Calculated properties

## GeSe2Sn (space group #26)
rev-vdW-DF2 results
calculated bandgap: 0.61 eV

## Al2SSe (space group #160), sheet, 2L
HSE06@PBE results
calculated bandgap: 2.45 eV

## In8S3Se5, sheet
HSE03 results
calculated bandgap: 2.14 eV

## zircon-type bismuth vanadate (110) surface, film thickness 10.3 Å
DFT-HSE06 results
calculated bandgap: 3.74 eV

## AlCdInO4 (space group #160)
DFT-HSE06 results
calculated bandgap: 2.63 eV

## rock salt cesium iodide
HSE06@PBE results
calculated bandgap: 4.76 eV
observed: CsI (Pm-3m): band gap = 6.2 eV

## AsPTe3 (space group #12), sheet, number of layers: 1
HSE06@PBE results
calculated bandgap: 0.75 eV

## Cs3La2LuS6 (space group C2/m)
DFT-r2SCAN results
calculated bandgap: 2.71 eV

## GaInP2 (100) surface (space group #31), film thickness 8.0 Å
HSE06@PBE results
calculated bandgap: 1.97 eV
observed: bulk Ga0.5In0.5P (alloy, F-43m): band gap = 1.92 eV (298 K, totally disordered alloy, near 1:1 Ga:In)

## zinc blende ZnSe (110) surface, film thickness 10.0 Å
HSEsol results
calculated bandgap: 2.83 eV
observed: bulk ZnSe (F-43m): band gap = 2.7 eV (bulk)

## B3GaSb4 (space group #215)
MS2 results
calculated bandgap: 0.00 eV

## MoO3-II (space group P21/m), sheet, 2 layers
HSE06@PBE results
calculated bandgap: 3.28 eV
observed: bulk MoO3 (orthorhombic layered, Pnma): band gap = 3.0 eV

## wurtzite cadmium telluride (10-10) surface, film thickness 7.9 Å
PBE+D3(BJ) results
calculated bandgap: 1.44 eV
observed: CdTe (P63mc): band gap = 1.47 eV (film, UV-Vis absorption)

## beta-ruthenium tetraphosphide (space group #2)
HSE06@PBE results
calculated bandgap: 1.95 eV
observed: band gap = 0.64 eV (h, triclinic, powder, 400 to 550 K, thermal gap, twice the resistivity activation energy, resistivity vs temperature)

## HfS4Ti (space group #65)
DFT-HSE06 results
calculated bandgap: 0.67 eV

## MgO (space group Pm-3n), (001) surface, 6.6 Å film
DFT-r2SCAN results
calculated bandgap: 0.79 eV
observed: bulk MgO (Fm-3m): band gap = 7.8 eV (direct)

## BiO2Y2 (101) surface (space group #139), film thickness 7.4 Å
DFT-PBEsol results
calculated bandgap: 0.00 eV
observed: bulk BiO2Y2 (I4/mmm): band gap = 0 eV (a metal, no gap)

## AlCuNi (010) surface (space group #44), film thickness 5.0 Å
AM05 results
calculated bandgap: 0.00 eV

## AlCd2In3O8 (space group #166)
HSE06@PBE results
calculated bandgap: 2.47 eV

## CuPt-ordered AsIn2P
HSEsol results
calculated bandgap: 0.72 eV

## CoPd2Ni (space group Pmm2), (110) surface, 4.3 Å film
WC results
calculated bandgap: 0.00 eV

## Cd6SeTe5 (space group #8)
DFT (LDA) results
calculated bandgap: 0.48 eV

## As2Be2Ca (11-20) surface (space group #164), film thickness 7.7 Å
DFT-PBEsol results
calculated bandgap: 1.29 eV

## MoO6W (space group #99)
DFT-HSE06 results
calculated bandgap: 1.19 eV